Calculated properties

In2GaP3 (space group Imm2) was studied in DFT (LDA) (remark: without LO-TO splitting), where its top optical phonon equals 371 cm-1. Within PET-MAD-S 1.6 (machine-learned potential), In₅PNSb₃ (space group No. 160) (remark: without LO-TO splitting) is found to have a top optical phonon of 518 cm-1. A sheet of YI3 was studied in PET-MAD-S 1.6 (machine-learned potential) (remark: without LO-TO splitting), where its top optical phonon equals 198 cm-1. Within MACE-MPA-0 (machine-learned potential), TiZr2NbSi4 (space group Pmm2) (remark: without LO-TO splitting) is found to have a top optical phonon of 349 cm-1. TiTaC2 (space group P4/mmm) (+2% uniaxial strain along [100]) was studied in DFT-PBEsol (remark: without LO-TO splitting), where its top optical phonon equals 644 cm-1. Within SevenNet-0 (machine-learned potential), aluminium tantalate (space group No. 115) (remark: without LO-TO splitting) is found to have a top optical phonon of 732 cm-1. Within MACE-MPA-0 (machine-learned potential), SrFe₂HfO₆ (space group No. 155) (remark: without LO-TO splitting) is found to have a top optical phonon of 584 cm-1. RbLiTa₂O₆ (space group No. 25) was studied in MACE-MPA-0 (machine-learned potential) (remark: without LO-TO splitting), where its top optical phonon equals 826 cm-1. Within DFT-PBE, a sheet of Bi2S3 (remark: without LO-TO splitting) is found to have a top optical phonon of 256 cm-1. wurtzite mercuric telluride (+1.5% (11-20) biaxial strain, out-of-plane dimension fixed) was studied in Stillinger-Weber (force field) (remark: without LO-TO splitting), where its top optical phonon equals 166 cm-1. Measurements on HgTe (zinc blende, F-43m) find a highest zone-centre phonon of 116 cm⁻¹ (film, 1.5 K, resonant Raman scattering). CoIrNi2Ge4 (space group Pm) was studied in MACE-MPA-0 (machine-learned potential) (remark: without LO-TO splitting), where its top optical phonon equals 253 cm-1. SnSi₁₁ (space group No. 115) (+3% (001) biaxial strain, out-of-plane dimension fixed) was studied in PET-OMat-S (machine-learned potential) (remark: without LO-TO splitting), where its top optical phonon equals 465 cm-1.